Simulation summary

crystal	symmetry	case	functional	result	observed
indium phosphide InP	P6_3mc	at the lattice parameters of InAs	SevenNet-0 (machine-learned potential)	minimum optical phonon frequency ω_min at the Γ point (imaginary modes negative) 58.07 cm-1	-
tetragonal BiOBr	P4/nmm	+1.6% biaxial strain in the (001) plane	PBE+D3(BJ)	minimum optical phonon frequency ω_min at the Γ point (imaginary modes negative) 53.22 cm-1; average high-frequency dielectric constant 6.940; orientationally averaged refractive index in the long-wavelength limit 2.634; Δn (n_e − n_o) -0.370	BiOBr (layered BiOBr, P4/nmm): refractive index = 2.2 (nanostructure, at 1550 nm, in the basal plane, spectral ellipsometry)
hcp Zn	P6_3/mmc	+2% axial strain in the [0001] direction	r²SCAN	minimum optical phonon frequency ω_min at the Γ point (imaginary modes negative) 73.94 cm-1	-
Bi2Se2Te	-	sheet, +2% in-plane biaxial strain	r²SCAN	minimum optical phonon frequency ω_min at the Γ point (imaginary modes negative) 38.23 cm-1	-
γ-CMo	P-6m2	under 3 GPa pressure	RPBE	minimum optical phonon frequency ω_min at the Γ point (imaginary modes negative) 525.9 cm-1	-
tin carbide SnC	P3m1	-	PET-OMat-S (machine-learned potential)	minimum optical phonon frequency ω_min at the Γ point (imaginary modes negative) 67.39 cm-1	-
copper indium tin oxide CuInSn2O6	R3	-	MACE-MPA-0 (machine-learned potential)	minimum optical phonon frequency ω_min at the Γ point (imaginary modes negative) 78.98 cm-1	-
In2Te3	-	sheet	GGA-PBE	minimum optical phonon frequency ω_min at the Γ point (imaginary modes negative) -61.14 cm-1	-